Computed values

crystal	space group	case	theory	remark	result	lab value
ScIn3O6	R3, No. 146	neutral indium interstitial (In_i), 30-atom cell	DFT-LDA	doubtful	net spin moment of the cell 0.004 μB; largest spin moment on one atom 0.002 μB	-
Ta2CAl(11-20) surface	R-3m, No. 166	4.6 Å film	GGA-PBEsol	-	mean distance to the nearest neighbour 2.264 Å; distance between the film's outermost nuclei 3.072 Å; shortest distance between two atoms 2.057 Å	-
ordered In0.25Al0.5Ga0.25As0.75Sb0.25(010) surface	Cm, No. 8	8.3 Å film	r2SCAN meta-GGA	-	electron affinity 3.9 eV	-
Mg5CdSe4S2	Cm, No. 8	-	HSE06@PBE	-	computed band gap 3.4 eV	-
Si2CGe(010) surface	Cm, No. 8	8.6 Å film	DFT-LDA	-	electron affinity 4.9 eV	-
Mg2H2O3	P-3m1, No. 164	sheet, 1 layer	r2SCAN meta-GGA	-	electron affinity 0.6 eV	-
Ga3P2As(100) surface	I-4m2, No. 119	7.8 Å film	GGA-PBEsol	-	computed band gap 1.0 eV	-
TaSi3C2Ge2	Pm	-	GGA-PBEsol	-	density of states within about 0.4 eV of the Fermi level 0.216 states/eV per atom	-
hawleyite (CdS)	-	(110) surface plane, 10.3 Å film	HSE06@PBE	-	ionization potential 6.6 eV	CdS (phase not stated): ionisation energy 6.7 eV (single crystal, (110) face, 1x1 surface)
Na2PdI2Br4	I4/mmm, No. 139	-	PET-MAD-S 1.6 (machine-learned potential)	-	volume 31 Å³ per atom	-
rock-salt InP	Fm-3m, No. 225	carbon substitutional on phosphorus (C_P), 1 in 16	SevenNet-0 (machine-learned potential)	-	substitution energy 3.6 eV	-
ordered ReSi0.5Ge0.5(100) surface	P2_1, No. 4	14.6 Å film	GGA-PBEsol	doubtful: it includes the strain energy of another functional's geometry	surface energy 2.2 J/m²	-
Li4RhH4	I4/m, No. 87	-	PET-MAD-S 1.6 (machine-learned potential)	-	volume 9 Å³ per atom	volume 9.18 Å³/atom (diffraction)
Mn2Fe3	C2/m, No. 12	-	MACE-MPA-0 (machine-learned potential)	without LO-TO splitting	top optical phonon 217 cm⁻¹	-
Zn3S2Se	P3m1, No. 156	neutral selenium vacancy (V_Se) (site 2 of 2), 36-atom cell, from the pure elements	r2SCAN meta-GGA	-	defect formation energy 3.7 eV	-
BaCaF2Cl2	Imma	-	WC	-	energy of formation -3.4 eV per atom	-
ordered Sn0.5Si2Ge1.5C	Imm2, No. 44	-	revPBE	doubtful: it includes the strain energy of another functional's geometry	energy of formation 0.3 eV per atom	-
alpha-Si3N4	-	carbon substitutional on nitrogen (C_N) (site 2 of 4), 1 in 16	TPSS	-	net spin moment of the cell 1 μB; largest spin moment on one atom 0.369 μB	-
NiCuAl3	P3m1, No. 156	-	GGA-PBEsol	-	energy of formation -0.4 eV per atom	-
ZnWO4	P2/c, No. 13	neutral oxygen vacancy (V_O) (2-fold site), 24-atom cell, from the pure elements	GGA-PBEsol	-	defect formation energy 5.8 eV	-
HfNbN2	P3m1, No. 156	zirconium substitutional on hafnium (Zr_Hf), 1 in 9	PET-OMat-S (machine-learned potential)	-	substitution energy 0.0 eV	-
quartz-type GeO2	-	-	GGA-PBEsol	-	volume 14 Å³ per atom	volume 13.53 Å³/atom (diffraction)
LaY	P-6m2	-	WC	-	computed band gap 0.0 eV	LaY (phase not stated): band gap 0 eV (a metal, no gap)
Mg4SnSiO8	F-43m	-	rigid-ion Morse (force field)	-	shear modulus (Hill average) 57.57 GPa; Young's modulus (Hill average) 153.1 GPa; highest zone-centre vibration of the computed cell 894.0 cm⁻¹; energy of mixing from Mg2SiO4 and Mg2SnO4 in the Fd-3m structure 29.05 meV/atom	-
KCNS(010) surface	Pbcm, No. 57	16.4 Å film	r2SCAN meta-GGA	-	surface energy 0.2 J/m²	-
geikielite (MgTiO3)	R-3	(0001) surface, 4.6 Å film	r2SCAN meta-GGA	-	mean distance to the nearest neighbour 1.896 Å; distance between the film's outermost nuclei 3.119 Å; shortest distance between two atoms 1.893 Å	-
MoSi2-type Ti2Zn(110) surface	-	10.6 Å film	DFT-LDA	doubtful: it includes the strain energy of another functional's geometry	surface energy 2.1 J/m²	-
ordered ZnSe0.5Te0.5(11-20) surface	P3m1, No. 156	6.2 Å film	HSE06 hybrid DFT	-	electron affinity 3.1 eV	-
LiAgF2	I-42d, No. 122	cadmium substitutional on lithium (Cd_Li), 1 in 8	GGA-PBE	-	computed widest gap near the Fermi level 1.015 eV; computed gap between filled and empty levels 0.000 eV	-
ScNi4N5	P4/mmm, No. 123	-	GGA-PBEsol	-	density of states within about 0.4 eV of the Fermi level 0.948 states/eV per atom; spin polarisation near the Fermi level -1.84 %; largest spin moment on one atom 0.115 μB	-
HfAl(11-20) surface	P-6m2, No. 187	9.2 Å film	PET-OMat-S (machine-learned potential)	-	surface energy 1.4 J/m²	-
TiSSe	P3m1, No. 156	sheet, 3 layers	GGA-PBEsol	doubtful	work function 5.6 eV	-